First-principles data

Si, without spin polarization; r²SCAN+rVV10; calculated E_gap: 0.7 eV [measured: Si (diamond cubic, Fd-3m): band gap = 1.1 eV]
Ba2O3Pd (space group Immm); DFT-r2SCAN; volume: 18 Å3/atom [measured: volume = 17.39 Å³/atom (diffraction)]
TaMn2B4 (space group Immm), (110) surface; DFT-r2SCAN; workfunction: 4.5 eV
Mg4Se5Zn (space group R3m); HSE06, with r²SCAN's spin-orbit correction; calculated band-gap energy (Eg) in the PV cell: 3.05 eV
SrCaYRuO6 (space group Pc), (010) surface; DFT-r2SCAN; surface energy σ: 1.3 J/m²
(010) Ag3PSe4 surface (space group Pmn21); DFT-r2SCAN; IP: 5.3 eV
(11-21) CaNaP surface (space group P-62m); DFT-r2SCAN (remark: may be polar); surface energy σ: 0.7 J/m²
TlOH·H2O (space group P21/c); rev-vdW-DF2; volume: 12 Å3/atom